r²SCAN run on Ga₄AlP₃As₂ (space group R3m), -3% biaxial strain in the (10-10) plane finished: length of lattice vector c = 46.56 Å, ρ_calc = 4.470 g/cm^3, mean nearest-neighbour distance = 2.338 Å, shortest bond length from Ga to its first coordination sphere = 2.312 Å, d_max from Ga to its first coordination shell = 2.408 Å, strain perpendicular to the (101̄0) plane = 1.835 %
PET-OMat-S (machine-learned potential) run on Sr₂Au₂PAs (space group P6̄m2) finished: volume per atom = 25 Å^3/atom
vdW-DF3-opt2 run on hexagonal-diamond Ge (space group P63/mmc), +2% uniaxial strain along [1-100], other dimensions held (remark: without LO-TO splitting) finished: highest Γ-point phonon frequency = 282 cm⁻¹; vs measured: unstrained Ge (4-layer polytype, P63/mmc): highest zone-centre phonon 299 cm⁻¹ (powder, Raman)
r²SCAN run on AlZr₂Sn (space group I4/mmm) finished: N(E) within ~0.2 eV of EF = 0.538 states/eV per atom, ⟨vF⟩ = 6.108 10⁵ m/s, free-carrier plasma energy averaged over all directions = 5.453 eV, ab-plane unscreened plasma frequency = 5.778 eV, ħω_p,c = 4.737 eV, ⟨ρλ⟩ (orientational average) = 11.66 10⁻¹⁶ Ω m²
PBEsol+DMFT run on Nb₆MoSn (space group Pm3̄) finished: largest local d moment surviving at long times in the paramagnet = 0.041 μB, max. instantaneous d moment = 1.792 μB, QP mass enhancement = 1.107
r²SCAN+D3(BJ) run on TiSSe (space group P3m1) finished: volume per atom = 21 Å^3/atom
r²SCAN+rVV10 run on TaRh (space group Cmcm) finished: volume per atom = 16 Å^3/atom
HISS run on Mg2Sc6O (space group Fm-3m) finished: N(E) within ~0.2 eV of EF = 0.691 states/eV per atom, modulus of rigidity (Hill average) = 46.20 GPa, Young's modulus (Voigt–Reuss–Hill average) = 112.5 GPa, second-order elastic constant C11 = 101.8 GPa, second-order elastic constant C12 = 48.48 GPa, second-order elastic constant C44 = 66.78 GPa
HSE run on In3GaAlAs2Sb3 (space group Cm) finished: E_form = -0.3 eV atom⁻¹
PET-MAD-S 1.6+D3(BJ) (machine-learned potential) run on Mg₂HgZnSe₄ (space group I4̄2m) finished: E_form = -1.0 eV atom⁻¹
BLYP run on CaLa2Ir (space group R-3m) finished: N(E) within ~0.2 eV of EF = 1.063 states/eV per atom, ⟨vF⟩ = 2.939 10⁵ m/s
r²SCAN run on epsilon-Bi₂O₃, +1.5% biaxial strain in the (100) plane finished: volume per atom = 18 Å^3/atom; vs measured: unstrained Bi2O3 (Pccn): volume 17.62 Å³/atom (293 K, diffraction)
PET-OMAD-S+D3(BJ) (machine-learned potential) run on 2H-WSe₂ (space group P6₃/mmc) finished: volume per atom = 19 Å^3/atom; vs measured: volume 20.26 Å³/atom (diffraction)
GGA-PBEsol run on LaScZn₂ (space group P4/mmm) finished: softest optical mode frequency at q = 0 (negative if unstable) = 90.94 cm⁻¹
vdW-DF2 run on BeZnTe₂ (space group Pmn2₁), +1.2% uniaxial strain along [001] finished: volume per atom = 28 Å^3/atom
vdW-DF run on SrRhZn (space group P-6m2) finished: E_form = -0.5 eV atom⁻¹
GGA-PBEsol run on SmNi₂P₂ (space group Fmmm), +1% biaxial strain in the (001) plane finished: N(E) within ~0.4 eV of EF = 1.740 states/eV per atom, largest on-site spin moment = 5.429 μB, E_strain = 2.136 meV/atom, half-trace of the in-plane stress tensor (compression negative) = 2.320 GPa
rVV10 run on SiBr₂Cl (space group C2/m), at 0.5 GPa finished: volume per atom = 30 Å^3/atom
r²SCAN run on ZrSe (space group P63/mmc) finished: c-axis resistivity–mean free path product = 23.21 10⁻¹⁶ Ω m²
GGA-PBEsol run on LiCuGa₂Se₄ (space group I4̄) (remark: doubtful) finished: one-third of the trace of the high-frequency dielectric tensor = 8.436, zero-frequency electronic refractive index (directional average) = 2.905
PBEsol+D3(BJ) run on RbGaGeBr2Cl4 (space group C2) (remark: doubtful) finished: orientationally averaged effective hole mass (harmonic average) = 3.688 mₑ
GGA-PBEsol run on Y3RuNi2 (space group P4/mmm) finished: volume per atom = 19 Å^3/atom
GLLB-SC run on ordered chalcopyrite ZnSnP₂, +2.4% biaxial strain in the (100) plane, other dimensions held finished: calculated band-gap energy = 1.2 eV; vs measured: unstrained ZnSnP2 (I-42d): band gap 1.45 eV (298 K)
PBEsol+DMFT run on Sc2Co2MnCuGe4 (space group C222) finished: largest local d moment surviving at long times in the paramagnet = 2.573 μB, max. instantaneous d moment = 2.983 μB
r²SCAN run on Ca₂ZnSnN (space group P4/mmm) finished: volume per atom = 20 Å^3/atom
r²SCAN run on Al₂Cu (space group C2/c) finished: N(E) within ~0.2 eV of EF = 0.320 states/eV per atom, free-carrier plasma energy averaged over all directions = 9.360 eV, ⟨ρλ⟩ (orientational average) = 6.943 10⁻¹⁶ Ω m²
GGA-PBEsol run on Pb2SnS3 (space group Immm), +1.5% biaxial strain in the (010) plane, other dimensions held finished: calculated band-gap energy = 0.0 eV
DD-r²SCANH run on Be₂Sn₂P₃As (space group C2), -1.2% biaxial strain in the (001) plane finished: calculated band-gap energy = 1.5 eV
optPBE-vdW run on ZrGeO₄ (space group I4₁/amd) finished: volume per atom = 12 Å^3/atom; vs measured: ZrGeO4 (I41/a): volume 10.41 Å³/atom (diffraction)
GGA-PBEsol run on Sc₂InGaO₆ (space group P3̄m1) finished: E_form = -2.5 eV atom⁻¹
GGA-PBEsol run on B₂PAs (space group Pmc2₁), +2.4% biaxial strain in the (001) plane (remark: without LO-TO splitting) finished: highest Γ-point phonon frequency = 747 cm⁻¹
r²SCAN run on Sr₂MgN₆C₆O₆ (space group R3̄) (remark: without LO-TO splitting) finished: highest Γ-point phonon frequency = 1577 cm⁻¹